DFT results

Calculations on CsMn2O10Ta3 in P4/mmm with PBE+U yield a net magnetic moment μ of 0.62 Bohr magnetons per atom. Calculations on Ge2HfNbO6 in I4mm (external pressure of 6 GPa) with r2SCAN yield an electronic DOS in a window of about ±0.2 eV centered on the Fermi energy of 0.266 states/eV per atom. Calculations on ordered In0.5Ga0.5N in P3m1 ((0001) plane strained biaxially by +2%, remaining dimensions unchanged) with HSE06@PBE yield a calculated direct band gap of 1.195 eV. In the lab, In0.5Ga0.5N (alloy, wurtzite, P63mc) shows a band gap of 1.75 eV (film, 295 K, optical absorption). Calculations on Sn2GeN4 in P21/m with PBEsol yield an effective mass of electrons of 0.13 mₑ.